Compound, Space group, Case, measured, Method, Remark, Result
Co₄SnP₈, "I4₁/a, tetragonal", -, -, PBE, -, maximum spin magnetic moment on a single atom 0.000 μB
CsLiCoF4, P4/mmm, at 3 GPa, -, PBE, -, maximum spin magnetic moment on a single atom 2.414 μB
BiI3-type iron(III) chloride, -, -, "ordered moment = 4.3 μB (for Fe, at 4.2 K, by neutron diffraction)", LDA+U, -, maximum spin magnetic moment on a single atom 4.040 μB
MnS₂ (manganese disulfide), "Pnnm, orthorhombic", -, "MnS2 (Pa-3): ordered moment = 5 μB (for Mn, 4.2 K)", r2SCAN, not the ground state, maximum spin magnetic moment on a single atom 1.123 μB
Fe₃Co₂Mn, "P-3m1, trigonal", under biaxial strain of -1% in the (10-10) plane, -, PBEsol, -, maximum spin magnetic moment on a single atom 2.596 μB; energy relative to the unstrained structure 2.744 meV/atom; half-trace of the in-plane stress tensor (compression negative) -4.131 GPa
ScBi₂FeO₆, "R3, rhombohedral", under biaxial strain of -1% in the (0001) plane, -, PBEsol, not the ground state, maximum spin magnetic moment on a single atom 3.677 μB; energy relative to the unstrained structure 2.401 meV/atom; half-trace of the in-plane stress tensor (compression negative) -2.981 GPa
Y₂MoCrO₇, "Imma, orthorhombic", -, -, PBE+U, -, maximum spin magnetic moment on a single atom 2.980 μB
CdMnO₃, "I4/mcm, tetragonal", -, -, PBE, -, maximum spin magnetic moment on a single atom 2.591 μB